{"formula": "Ag₂₄P₇NSe₃₂", "sg": "Cm", "xc": "r²SCANh", "theoretical band gap [eV]": 1.0}
{"formula": "C11b niobium disilicide(105) slab", "sg": "I4/mmm", "xc": "r2SCAN meta-GGA", "surface energy [J/m²]": 1.9}
{"formula": "Zr3CoSi3", "sg": "C2/m", "xc": "r2SCAN meta-GGA", "volume [Å³ per atom]": 16}
{"formula": "SrMgSn", "sg": "Pnma", "xc": "r2SCAN meta-GGA", "mean energy of a set of vacancies [eV]": 1.62}
{"formula": "RbCa2As5", "sg": "Cmc21", "xc": "r²SCAN+rVV10", "shear modulus [GPa]": 22, "Young's modulus [GPa]": 56}
{"formula": "AgCu₇In₈S₁₆", "sg": "I4̄", "xc": "r²SCANh", "net moment [μB per atom]": 0.0}
{"formula": "BiSbTe₃", "sg": "P2/m", "xc": "r²SCAN+rVV10", "energy of formation [eV per atom]": -0.2}
{"formula": "NaBiF₆ (sodium hexafluorobismuthate)", "sg": "R3̄", "xc": "an optimally tuned hybrid with spin-orbit coupling", "theoretical band gap [eV]": 8.0}
{"formula": "Pd₂AgGa(103) slab", "sg": "P4/mmm", "xc": "r2SCAN meta-GGA", "work function [eV]": 4.6}
{"formula": "LaNi₃In₂", "sg": "P6̄2m", "xc": "r2SCAN meta-GGA", "bulk modulus [GPa]": 104}
{"formula": "Ti₆C", "sg": "P3̄1c", "case": "spin-paired calculation", "xc": "r2SCAN meta-GGA", "theoretical band gap [eV]": 0.0}
{"formula": "FeZn", "sg": "P4/nmm", "xc": "r2SCAN meta-GGA", "energy of formation [eV per atom]": 0.0}
{"formula": "CaNiGa₆", "sg": "P4/mmm", "xc": "r2SCAN meta-GGA", "volume [Å³ per atom]": 18}
{"formula": "Mg₃Pd₂Ga₉(001) slab", "sg": "Immm", "xc": "r²SCAN+rVV10", "surface energy [J/m²]": 1.0}
{"formula": "LaPd₂Al₁₀", "sg": "Fmmm", "xc": "MS2", "volume [Å³ per atom]": 17}
{"formula": "CdGa₂Te₃", "sg": "P1", "case": "spin-paired calculation", "xc": "r²SCAN+rVV10", "theoretical band gap [eV]": 1.1}
{"formula": "AgTe₂", "sg": "Pa3̄", "xc": "r²SCAN+rVV10", "shear modulus [GPa]": 17, "Young's modulus [GPa]": 46}
{"formula": "GdNi(SO₄)(OH)₃", "sg": "Pnma", "xc": "r²SCAN+U", "bulk modulus [GPa]": 81}
{"formula": "CdSe (cadmium selenide)", "sg": "P4/nmm", "xc": "r²SCAN+rVV10", "volume [Å³ per atom]": 25, "experimental value": "CdSe (P63mc): volume = 28.05 Å³/atom (diffraction)"}
{"formula": "CdGaSbS", "sg": "Pmn2₁", "xc": "r²SCAN+rVV10", "energy of formation [eV per atom]": -0.5}
{"formula": "Y₃FeGe₃", "sg": "C2/m", "xc": "r2SCAN meta-GGA", "bulk modulus [GPa]": 85}
{"formula": "Li₆Nb₂O₇", "sg": "P1̄", "xc": "HSE06 hybrid DFT", "energy of formation [eV per atom]": -2.3}
{"formula": "ErPt₂Si₂", "sg": "P4/nmm", "xc": "r2SCAN meta-GGA", "volume [Å³ per atom]": 17}
{"formula": "ordered In₀.₅Ga₀.₅Se", "sg": "P3m1", "xc": "an optimally tuned hybrid with spin-orbit coupling", "theoretical band gap [eV]": 1.3}
{"formula": "NaSmGeO4", "sg": "Pnma", "xc": "r2SCAN meta-GGA", "remark": "4f levels left out", "theoretical band gap [eV]": 4.3}
{"formula": "NbPdB(101) slab", "sg": "Pnma", "case": "slab: large", "xc": "RPBE", "adsorption energy of O by RPBE [eV]": -1.59}
{"formula": "SrLaGa₃O₇", "sg": "Cmm2", "xc": "an estimate of Ce³⁺'s light (r²SCAN+U ΔSCF and a learned potential's force constants)", "estimated Stokes shift of Ce³⁺ [eV]": 0.31, "estimated width of each of Ce³⁺'s two emission bands at 300 K [meV]": 227}
{"formula": "TlAl₁₆Sb₁₅O₄₈", "sg": "R3", "case": "gap: HSE06", "xc": "the Bethe-Salpeter equation (on r²SCAN's bands)", "binding energy of the lowest singlet exciton by the Bethe-Salpeter equation [eV]": 0.552, "height of the lowest singlet exciton above the lowest triplet [meV]": 447.9}
{"formula": "La₃ZnSi₃(011) slab", "sg": "Cmcm", "xc": "r2SCAN meta-GGA", "surface energy [J/m²]": 0.9}
{"formula": "Zr3N2", "sg": "Immm", "xc": "RPBE", "adsorption energy of H by RPBE [eV]": -0.611}
{"formula": "SrSn2O3", "sg": "Pnma", "xc": "DD-r²SCANH with spin-orbit coupling", "excess of the least direct gap over the band gap by DD-r2SCANH [eV]": 0.34}
{"formula": "sanbornite (barium disilicate)", "xc": "r²SCAN+U ΔSCF, scaled to measurement", "estimated energy of Ce³⁺'s lowest 4f-5d absorption [eV]": 4.12}